DFT results

With WC, we obtain for cubic FeNb4S8 [F-43m, cubic] a DOS within ~0.4 eV of EF of 0.703 states/eV per atom, a DOS spin polarization near EF of -44.39 % and a largest single-site spin moment (m_max) of 3.376 μB. Calculations on CdPbSSe [R3m] with DFT (PBEsol) yield a density ρ of 5.734 g cm⁻³, an average nearest-neighbor distance ⟨dNN⟩ of 2.629 Å, a unit-cell parameter a of 4.316 Å, a unit-cell edge length c of 23.20 Å and an average of the 4 shortest interatomic distances from the Pb site of 2.856 Å. With DFT (PBEsol), we obtain for MgZn3O4 [P3m1] (-1.2% biaxial strain in the (11-20) plane) an out-of-plane strain ε⊥ for the (11-20) orientation of 1.363 %. Calculations on a 2D form of NbS2Se2W (biaxial strain ε∥ = +1.5%) with DFT (LDA) yield a DOS within ~0.2 eV of EF of 0.487 states/eV per atom. Calculations on GeC2O6 [C222] with DFT (PBEsol) yield a density ρ of 3.389 g cm⁻³, an average nearest-neighbor distance ⟨dNN⟩ of 1.421 Å, a unit-cell parameter a of 4.454 Å, a unit-cell parameter b of 8.235 Å, a unit-cell edge length c of 5.148 Å and an average of the 4 shortest interatomic distances from the C site of 1.391 Å. With DFT (PBEsol), we obtain for cubic BaFeH6Sr [F-43m, cubic] an average volume per atom of 12.2 A^3/atom. With SevenNet-l3i5 (machine-learned potential), we obtain for rhombohedral C4NbZr7 [R3m, rhombohedral] (remark: without LO-TO splitting) a maximum zone-center phonon frequency (no LO-TO splitting) of 601 cm⁻¹. With DFT (PBEsol), we obtain for trigonal ordered In0.5Ga0.5As [P3m1, trigonal] (remark: without LO-TO splitting) a maximum zone-center phonon frequency (no LO-TO splitting) of 244 cm⁻¹. With hybrid DFT (HSE06), we obtain for MgScYO4 [Aem2] a calculated band gap Eg of 5.25 eV. With DFT (LDA), we obtain for rhombohedral Cr2Te3 [R-3, rhombohedral] a magnetic moment of 1.21 μB/atom. Experimentally, CrTe1.5 (alloy, P-31c) has a saturation moment per atom of 0.72 μB (5 K, magnetisation isotherm). With DFT (r2SCAN), we obtain for HfZrO4 [Pc] (-1.6% biaxial strain in the (001) plane) an average volume per atom of 11.0 A^3/atom. Calculations on trigonal O2Ti [P3_221, trigonal] (-1.6% (0001) biaxial strain) with rev-vdW-DF2 (remark: without LO-TO splitting) yield a maximum zone-center phonon frequency (no LO-TO splitting) of 934 cm⁻¹. Measurements on unstrained O2Ti (rutile, P42/mnm) find a highest zone-centre phonon of 826 cm⁻¹ (single crystal, B2g mode). Calculations on trigonal ordered InAs0.5Sb0.5 [P3m1, trigonal] with DFT (PBEsol) yield a heat of formation of -0.11 eV per atom. Calculations on trigonal CdHgS3Zn [P3m1, trigonal] with GW (G0W0@PBE) yield a calculated band gap Eg of 1.16 eV. Calculations on a sheet of TiSSe with DFT (LDA) yield a wavenumber of the lowest-lying optical phonon at the Brillouin zone centre (negative if imaginary) of 129.5 cm⁻¹. With DFT (PBE), we obtain for tetragonal CoMn [P4/mmm, tetragonal] a magnetic moment of 0.00 μB/atom.